DFT results

With PET-MAD-S 1.6 (machine-learned potential), we obtain for GaAu2Mg in Fm-3m (+2.4% biaxial strain in the (001) plane) a volume of 17 Å³ per atom. In the lab, unstrained GaAu2Mg (P63/mmc) shows a volume of 17.91 Å³/atom (297 K, diffraction).
Calculations on rock-salt CdS in Fm-3m (+3.6% biaxial strain in the (111) plane) with DFT-PBEsol yield a volume of 20 Å³ per atom. In the lab, unstrained CdS (F-43m) shows a volume of 24.81 Å³/atom (diffraction).
With DFT-r2SCAN, we obtain for Ca2Sr2SiGe in Imma (-1.5% biaxial strain in the (001) plane) a volume of 31 Å³ per atom.
Calculations on Sn3TiSSe7 in Pm (-1.6% biaxial strain in the (001) plane) with r2SCAN+rVV10 yield a volume of 25 Å³ per atom.
With DFT-r2SCAN, we obtain for ordered Mg0.5Zn0.5Se in P3m1 (+4.5% uniaxial strain along [0001]) a volume of 25 Å³ per atom.
With PET-OMat-S (machine-learned potential), we obtain for Bi3Zn4Cs in P4/mmm a volume of 32 Å³ per atom.
With PET-OMat-S (machine-learned potential), we obtain for In7N2P5 in I-4m2 a volume of 23 Å³ per atom.
Calculations on Ge4SSeTe2 in Fmm2 with DFT-r2SCAN yield a volume of 25 Å³ per atom.
With DFT-r2SCAN, we obtain for ordered NiGe0.5Si0.5 in Pmc2_1 (+0.8% uniaxial strain along [100]) a volume of 13 Å³ per atom.
Calculations on Mo5Ti3 in P4/mmm (-1.2% biaxial strain in the (110) plane) with DFT-HSE06 yield a volume of 15 Å³ per atom.
With DFT-r2SCAN, we obtain for LaBaO in P4/nmm a volume of 40 Å³ per atom.
Calculations on Al2Ga5Sb7 in I-4m2 (-1.2% uniaxial strain along [001]) with DFT-r2SCAN yield a volume of 29 Å³ per atom.
Calculations on NaYSn2O6 in P4/mmm with DFT-PBEsol yield a volume of 13 Å³ per atom.
Calculations on HfGeO4 in Cmmm with DFT-r2SCAN yield a volume of 11 Å³ per atom. In the lab, HfGeO4 (I41/a) shows a volume of 10.34 Å³/atom (diffraction).
Calculations on GaAlSSe2 in Cm (Cm order with 57% unlike pairs) with DFT-PBEsol yield a volume of 24 Å³ per atom.
Calculations on Pt8Rh in I4/mmm with DFT-PBEsol yield a volume of 15 Å³ per atom.
Calculations on AlCuSSe in I2_12_12_1 with SevenNet-l3i5 (machine-learned potential) yield a volume of 20 Å³ per atom.
Calculations on GeHfO3 in Pm-3m (at 6 GPa) with PET-OMAD-S (machine-learned potential) yield a volume of 13 Å³ per atom.
Calculations on Si3C2Ge in Cm with SevenNet-l3i5 (machine-learned potential) yield a volume of 14 Å³ per atom.
Calculations on SNF in P-421c (at 3 GPa) with PET-OMat-S+D3(BJ) (machine-learned potential) yield a volume of 13 Å³ per atom.
With DFT-r2SCAN, we obtain for MoWIr6Ge8 in R3 a volume of 15 Å³ per atom.
Calculations on C3H20Cl2N2O5Pt in P-1 (at 0.5 GPa) with HSE06+D3(BJ) yield a volume of 9 Å³ per atom. Experimentally, C3H20Cl2N2O5Pt (P-1) at ambient pressure has a volume of 9.32 Å³/atom (150 K, diffraction).
With PET-OMAD-S+D3(BJ) (machine-learned potential), we obtain for C16H10ZnN4O2 in P-1 (at 1 GPa) a volume of 9 Å³ per atom.
With GFN1-xTB (tight binding), we obtain for Ga4AlBAs6 in P3m1 (+1% biaxial strain in the (11-20) plane) a volume of 22 Å³ per atom.